Computed values

Within DFT (LDA), a (10-10) slab of δ′-niobium mononitride (thickness t = 10.2 Å) is found to have a density of states within about 0.2 eV of the Fermi energy of 0.505 states/eV per atom.
Within DFT-PBE, a (100) slab of ordered PdGe0.5Si0.5 (space group Pmn2_1, No. 31) (thickness t = 7.0 Å) is found to have a density of states within about 0.2 eV of the Fermi energy of 0.374 states/eV per atom.
Mn2CaGe2 (space group I4/mmm, No. 139) was studied in DFT (LDA), where its density of states within about 0.2 eV of the Fermi energy equals 0.548 states/eV per atom, its spin polarisation near the Fermi level equals -31.72 % and its maximum site-projected spin moment equals 2.484 μB. As measured, it has an ordered moment of 2.67 μB (for Mn, 2 K, neutron powder diffraction).
Within DFT (LDA), a (110) slab of TiGeSi (space group F222, No. 22) (thickness t = 6.4 Å) is found to have a density of states within about 0.2 eV of the Fermi energy of 0.484 states/eV per atom.
NiTe (nickel(II) telluride) (space group R-3m, No. 166) was studied in PBE+D3(BJ), where its density of states within about 0.2 eV of the Fermi energy equals 0.650 states/eV per atom and its average electron speed at the Fermi level equals 5.294 10⁵ m/s.
Within DFT (r2SCAN), a (10-10) slab of ZrTa2N3 (space group P-62m, No. 189) (thickness t = 9.2 Å) is found to have a density of states within about 0.2 eV of the Fermi energy of 0.339 states/eV per atom.
Within DFT-PBEsol, the (100) surface of TiSi (space group Cmmm) (7.2 Å film) (remark: doubtful) is found to have a density of states within about 0.2 eV of the Fermi energy of 0.702 states/eV per atom.
Within DFT-PBE, a (10-10) slab of Ti2CN (space group P-3m1, No. 164) (thickness t = 5.2 Å) is found to have a density of states within about 0.2 eV of the Fermi energy of 0.770 states/eV per atom.
A (010) slab of Ta3ZrC4 (space group P2_1/m, No. 11) (thickness t = 4.8 Å) was studied in DFT (r2SCAN), where its density of states within about 0.2 eV of the Fermi energy equals 0.490 states/eV per atom.
Within DFT-PBEsol, the (100) surface of PdNiInSb (space group Pmn21) (7.3 Å film) is found to have a density of states within about 0.2 eV of the Fermi energy of 0.440 states/eV per atom.
Within LDA (VWN), RuNiAl2 (space group P4/mmm) is found to have a density of states within about 0.2 eV of the Fermi energy of 0.347 states/eV per atom and an average electron speed at the Fermi level of 5.389 10⁵ m/s.
A (010) slab of ordered Hf0.5Zr0.5C (space group Pmmn, No. 59) (thickness t = 9.3 Å) was studied in DFT-PBEsol, where its density of states within about 0.2 eV of the Fermi energy equals 0.152 states/eV per atom.
A (11-20) slab of SnPdNiAu (space group P3m1, No. 156) (thickness t = 8.0 Å) was studied in WC (remark: doubtful), where its density of states within about 0.2 eV of the Fermi energy equals 0.535 states/eV per atom.
SnFeRu2 (space group Fm-3m, No. 225) was studied in DFT (r2SCAN), where its density of states within about 0.2 eV of the Fermi energy equals 0.493 states/eV per atom, its average electron speed at the Fermi level equals 4.478 10⁵ m/s, its spin polarisation near the Fermi level equals 18.91 % and its maximum site-projected spin moment equals 3.294 μB. In the lab, it shows an ordered moment of 3.16 μB (for Fe, at 15 K, by neutron diffraction, on a powder).
A (001) slab of rock-salt nickel monoxide (thickness t = 10.2 Å) was studied in DFT-PBEsol (remark: doubtful), where its density of states within about 0.2 eV of the Fermi energy equals 1.050 states/eV per atom.
A (100) surface slab of ordered W0.5Mo0.5Si2 (film thickness ca. 8 Å, Miller indices {001} in the underlying tetragonal lattice, Al substitution at the outermost Si positions) was studied in WC, where its density of states within about 0.2 eV of the Fermi energy equals 0.773 states/eV per atom.
A (001) slab of AuNi (space group C2/m, No. 12) (thickness t = 4.3 Å) was studied in vdW-DF-C09, where its density of states within about 0.2 eV of the Fermi energy equals 1.532 states/eV per atom, its spin polarisation near the Fermi level equals -71.61 % and its maximum site-projected spin moment equals 0.556 μB.
The (101) surface of PtSi4 (space group P4/nbm) (3.6 Å film) was studied in BLYP (remark: doubtful), where its density of states within about 0.2 eV of the Fermi energy equals 0.254 states/eV per atom.
TaS2 (tantalum(IV) sulfide) (space group R-3m, No. 166) was studied in PBE+D3(BJ), where its density of states within about 0.2 eV of the Fermi energy equals 0.478 states/eV per atom.
InTl (space group R-3m, No. 166) was studied in revPBE, where its density of states within about 0.2 eV of the Fermi energy equals 0.541 states/eV per atom and its average electron speed at the Fermi level equals 10.79 10⁵ m/s.
A (001) surface slab of Al2Ga (~9 Å thick ({111} of the parent cubic lattice), outermost Al replaced by Cd) was studied in DFT (LDA), where its density of states within about 0.2 eV of the Fermi energy equals 0.358 states/eV per atom.
Within WC, the (100) surface of CuSeS (space group Pca21) (9.0 Å film) is found to have a density of states within about 0.2 eV of the Fermi energy of 0.659 states/eV per atom.
A (001) slab of fcc copper (thickness t = 10.7 Å) was studied in r²SCAN+rVV10, where its density of states within about 0.2 eV of the Fermi energy equals 0.277 states/eV per atom.
A (100) film of TiGeSb (about 7 Å thick, with Lu for the outermost Sb) was studied in DFT-PBEsol, where its density of states within about 0.2 eV of the Fermi energy equals 0.842 states/eV per atom, its spin polarisation near the Fermi level equals 14.17 % and its maximum site-projected spin moment equals 0.329 μB.
SnGaTe2 (space group P4/mmm, No. 123) was studied in DFT-PBEsol, where its density of states within about 0.2 eV of the Fermi energy equals 0.499 states/eV per atom and its average electron speed at the Fermi level equals 6.417 10⁵ m/s.
Within DFT (r2SCAN), C49 titanium disilicide (space group Cmcm, No. 63) is found to have a density of states within about 0.2 eV of the Fermi energy of 0.245 states/eV per atom.
Within WC, a (110) surface slab of Sn (tin) (with a thickness of about 12 Å) is found to have a density of states within about 0.2 eV of the Fermi energy of 0.568 states/eV per atom.
A (001) slab of rock-salt scandium monocarbide (thickness t = 18.5 Å) was studied in rVV10, where its density of states within about 0.2 eV of the Fermi energy equals 0.790 states/eV per atom.
Within DFT (r2SCAN), a (100) slab of Al3Cu4 (space group C2/m, No. 12) (thickness t = 8.4 Å) is found to have a density of states within about 0.2 eV of the Fermi energy of 0.302 states/eV per atom.
A (10-10) slab of MoTaN2 (space group P-3m1, No. 164) (thickness t = 5.0 Å) was studied in rev-vdW-DF2 (remark: doubtful), where its density of states within about 0.2 eV of the Fermi energy equals 0.375 states/eV per atom.
Within r²SCAN+rVV10, a sheet of Ti2CTe2 (space group I4/mmm) (1 layer) is found to have a density of states within about 0.2 eV of the Fermi energy of 0.833 states/eV per atom.
Within DFT-PBEsol, InBP2 (space group R3m, No. 160) is found to have a density of states within about 0.2 eV of the Fermi energy of 0.099 states/eV per atom.